Within hybrid DFT (HSE06), SrLiAs [#194] is found to have a computed VBM–CBM gap of 1.89 eV.

Within hybrid DFT (HSE06), NbLi4Se2Cl3 [#194] is found to have a computed VBM–CBM gap of 1.60 eV.

Within DFT (r2SCAN), V6GeSb [#200] is found to have a computed VBM–CBM gap of 0.00 eV.

AlRuO4 [P-421m] was studied in hybrid DFT (HSE06), where its computed VBM–CBM gap equals 1.48 eV.

Within hybrid DFT (HSE06), LuRbSe2 [#166] is found to have a computed VBM–CBM gap of 2.77 eV.

CrZrP [#129] was studied in DFT (r2SCAN), where its computed VBM–CBM gap equals 0.00 eV.

Within DFT (r2SCAN), Ta7Ni7B2P5 [Amm2] is found to have a computed VBM–CBM gap of 0.00 eV.

ZnBaSi [#194] was studied in hybrid DFT (HSE06), where its computed VBM–CBM gap equals 0.00 eV.

Pb4InCs2 [#97] was studied in DFT (r2SCAN), where its computed VBM–CBM gap equals 0.84 eV.

Within hybrid DFT (HSE06), BiRhCe [#62] is found to have a computed VBM–CBM gap of 0.00 eV.

BeLi4TeI4 [#156] was studied in hybrid DFT (HSE06), where its computed VBM–CBM gap equals 3.63 eV.

platinum(IV) fluoride [#88] (no spin) was studied in DFT (r2SCAN), where its computed VBM–CBM gap equals 0.33 eV.

La4O4Te3I4 [#3] was studied in hybrid DFT (HSE06), where its computed VBM–CBM gap equals 2.01 eV.

Within hybrid DFT (HSE06), BeLiN [#14] is found to have a computed VBM–CBM gap of 3.88 eV.

Within DFT (r2SCAN), Ti2TlF7 [#65] is found to have a computed VBM–CBM gap of 0.79 eV.

In the lab, Sr2MgWO6 (I4/m) shows a band gap of 3.6 eV (powder, diffuse reflectance). strontium magnesium tungstate [#12] was studied in DFT (r2SCAN), where its computed VBM–CBM gap equals 3.45 eV.